Calculated properties

We ran HSE06 on ScMnNi4 (space group F-43m) and found that its formation energy is -0.37 eV/atom.
We ran PBEsol on orthorhombic lanthanum tantalate (ε_[010] = +1%, uniaxial) and found that its volume is 13.6 Å³/atom. Experiment gives unstrained LaTaO4 (Cmc21) a volume of 13.70 Å³/atom (diffraction).
We ran HISS+SOC on RbAu2PS4 (space group I222) (on the lattice of RbAu2PSe4) (remark: without LO-TO splitting) and found that its highest zone-center phonon frequency is 543 cm-1.
When lithium hydrosulfide (space group Ama2) (same cell size and shape as LiHSe) is calculated with HSE06 (remark: without LO-TO splitting), the highest zone-center phonon frequency is 2685 cm-1.
We ran MGGAC on Rb2Mg2PSb (space group P4mm) and found that its theoretical band gap is 2.19 eV.
We ran PET-OMAD-S (machine-learned potential) on rock-salt PbSe (space group Fm-3m) (-3.6% uniaxial strain along [111], other dimensions held) and found that its energy relative to the unstrained cell is 7.182 meV/atom and its uniaxial stress, positive in tension is -2.274 GPa.
We ran PBEsol on Ba3MoO6 (space group C2/m) and found that its formation energy is -2.64 eV/atom.
When Si7C (space group P-4m2) (+1% (001) biaxial strain, out-of-plane dimension fixed) is calculated with GFN1-xTB (tight binding) (remark: doubtful: the gap is so narrow that the bands may be crossed or inverted), the theoretical smallest direct gap is 0.059 eV.
When HfTa3C4 (space group Cmmm) is calculated with LDA, the density of states within about 0.2 eV of the Fermi level is 0.295 states/eV per atom.
We ran SevenNet-l3i5 (machine-learned potential) on MgScIrRh (space group F-43m) and found that its longitudinal speed of sound in a polycrystal is 4.510 km/s, its transverse speed of sound in a polycrystal is 2.057 km/s and its elastic Debye temperature is 273.6 K.
When Y6Zn4AlGa (space group C2/m) is calculated with HSE06, the formation energy is -0.48 eV/atom.
When Lu2Pt2Al (space group Immm) is calculated with r2SCAN-L, the density of states within about 0.2 eV of the Fermi level is 0.591 states/eV per atom.
We ran PBEsol on TaRuP (space group F-43m) and found that its lowest optical phonon at the zone centre (negative if imaginary) is 220.5 cm⁻¹, its mean electronic relative permittivity is 19.02, its long-wavelength refractive index (mean over directions) is 4.361 and its birefringence (extraordinary less ordinary index) is 0.000.
We ran r2SCAN on AuGa2 (space group Ibam) and found that its density of states within about 0.2 eV of the Fermi level is 0.303 states/eV per atom.
We ran optB88-vdW on Hf3Si3N8 (space group R-3m) and found that its volume is 10.8 Å³/atom.
We ran MACE-MPA-0 (machine-learned potential) on chalcopyrite lithium gallium selenide and found that its volume is 24.2 Å³/atom. In experiments on LiGaSe2 (Pna21), the volume is 22.98 Å³/atom (diffraction).